V8O15 [P-1, #2] (uniaxially strained by +1.5% along [010]) was studied in r2SCAN+D3(BJ), where its N(E) within ~0.4 eV of EF equals 0.400 states/eV per atom, its spin polarization near the Fermi level equals 99.81 % and its largest on-site spin moment equals 1.213 μB. Within HSEsol, SnReMo2S8 [Pmm2, #25] (Pmm2 configuration, 0% heteroatomic pairs) (remark: doubtful: it includes the strain energy of another functional's geometry) is found to have an energy relative to the Pmm2 ordering with 57% unlike pairs of -92.23 meV per atom. Within HSE06, Ga2CuTi [Cmcm, #63] is found to have a calculated bandgap energy of 0.0 eV. Experimentally, PbSe0.5Te0.5 (alloy, Fm-3m) has a band gap of 0.3 eV (300 K, optical gap). Pb2SeTe [Fd-3m] was studied in HSEsol, where its calculated bandgap energy equals 0.9 eV. PtNi2Ti [P4/mmm, #123] was studied in N12-SX (remark: doubtful: the average over energy may be far from the value at the Fermi level itself, and can even change the other way), where its N(E) within ~0.2 eV of EF equals 0.152 states/eV per atom. Within PBEsol, ZnHg4Se4Te [Imm2, #44] (+1% equibiaxial strain in (001)) is found to have an average volume per atom of 29 Å³/atom. Within PBEsol+DMFT, MnCa2I6 [P-31m, #162] (under 1 GPa pressure) is found to have a largest long-lived d-shell local moment in the paramagnetic state of 4.870 μB and a largest unscreened (instantaneous) d-shell local moment of 4.883 μB. AgBiSiSe4 [I-4] (on the lattice of AgInSiSe4) was studied in HSE06, where its calculated bandgap energy equals 1.0 eV. Pt5SSe8Te [P3m1, #156] (+1.5% equibiaxial strain in (0001)) was studied in r2SCAN+D3(BJ), where its average volume per atom equals 21 Å³/atom. WCo7 [Fm-3m] (+2% biaxial strain in the (001) plane) was studied in PBEsol, where its N(E) within ~0.2 eV of EF equals 1.017 states/eV per atom, its spin polarization near the Fermi level equals -50.87 %, its largest on-site spin moment equals 1.831 μB, its magnetocrystalline anisotropy per atom (positive favours an easy axis over an easy plane) equals -0.059 meV per atom, its magneto-crystalline anisotropy energy (MAE) per volume (positive values favour an easy axis) equals -0.856 MJ/m³ and its orbital magnetic moment of the most magnetic element equals 0.050 μB. Cu5Fe3 [P2/m, #10] (under 8 GPa pressure) was studied in HSE06, where its net magnetic moment μ equals 0.0 μB/atom. Within PBEsol, Ni3PdRu2GeSi2 [Amm2, #38] (Amm2 configuration, 33% heteroatomic pairs) is found to have an average volume per atom of 12 Å³/atom. Within DSH, Bi2YS4Cl [C2/m] is found to have a calculated bandgap energy of 2.6 eV. Sn2SiGe2 [R3m] (+2.4% biaxial strain in the (0001) plane) was studied in GFN1-xTB (tight binding), where its energy difference ΔE with respect to the unstrained lattice equals 8.244 meV per atom and its mean in-plane normal stress in the tension-positive convention equals 1.913 GPa. Within r2SCANh, Li2MgSiTe4 [I-42m, #121] is found to have a calculated direct gap Eg,dir of 2.372 eV. Within HSE06, CuTePSe [R3m, #160] is found to have a calculated direct gap Eg,dir of 0.271 eV. Within r2SCAN, Al4AgPt2Ru [R-3m, #166] is found to have an average volume per atom of 14 Å³/atom. Within r2SCAN+rVV10, Pd9MnTa2 [I4/mmm, #139] (uniaxially strained by -1.2% along [100]) (remark: not the ground state) is found to have a net magnetic moment μ of 0.4 μB/atom. Within HSE06+D3(BJ), VTi3S3Se5 [P3m1, #156] (uniaxial [1-100] strain of +3%, laterally clamped) is found to have a largest on-site spin moment of 1.288 μB. Within MGGAC, Mo5Sc [C2/m, #12] is found to have a N(E) within ~0.2 eV of EF of 0.657 states/eV per atom. PtTe5 [Cmmm, #65] was studied in PBEsol, where its N(E) within ~0.2 eV of EF equals 0.333 states/eV per atom. GaAl2Te3 [C2/m, #12] was studied in HSE06+D3, where its mean distance between the tellurium site and the 3 closest atoms equals 2.672 angstrom. Within optB88-vdW, CuIrRuNb [Pmmm, #47] (-1.2% equibiaxial strain in (001)) is found to have an average volume per atom of 14 Å³/atom. Within SCAN, AlAgGeO4 [I-4, #82] (+1.2% equibiaxial strain in (001)) is found to have a calculated direct gap Eg,dir of 1.331 eV. Within TPSS, Cd5Zn3Se4Te4 [Cm, #8] (remark: doubtful: it includes the strain energy of another functional's geometry) is found to have a ΔEf of -0.5 eV/atom. Ca2TeF2 [P-3m1, #164] (-0.5% equibiaxial strain in (11-20)) was studied in LDA (remark: doubtful), where its hole effective mass (harmonic mean over directions) equals 0.567 m_e. Within SevenNet-l3i5 (machine-learned potential), Sc6AsN5 [P31m] is found to have a lowest optical phonon frequency at Γ (imaginary shown as negative) of 112.8 cm⁻¹. Within r2SCAN, Pt9MnZr2 [P4/mmm, #123] is found to have a N(E) within ~0.4 eV of EF of 0.511 states/eV per atom, a spin polarization near the Fermi level of 10.98 %, a Voigt–Reuss–Hill shear modulus of 96.76 GPa, an isotropic Young's modulus in the Voigt–Reuss–Hill (VRH) scheme of 255.2 GPa, an elastic tensor component C11 of 328.7 GPa and an elastic tensor component C12 of 183.5 GPa. Within SevenNet-l3i5 (machine-learned potential), Pd2PtMn [P4/mmm, #123] is found to have an elastic tensor component C44 of 88.75 GPa, a Poisson's ratio (Hill) of 0.322, a longitudinal sound velocity vl (polycrystalline) of 4.515 km s⁻¹, a speed of sound (shear waves, polycrystal) of 2.311 km s⁻¹ and a Debye temperature (elastic) of 311.3 K. Within PBEsol, Hg4CoY5 [P4/mmm, #123] is found to have a ΔEf of -0.5 eV/atom. CSe2 [Pa-3, #205] (under 0.5 GPa pressure) was studied in GW (G0W0 from PBE), where its calculated bandgap energy equals 4.6 eV. CuMo2Ti3 [P4/mmm, #123] was studied in r2SCAN-L, where its average volume per atom equals 15 Å³/atom.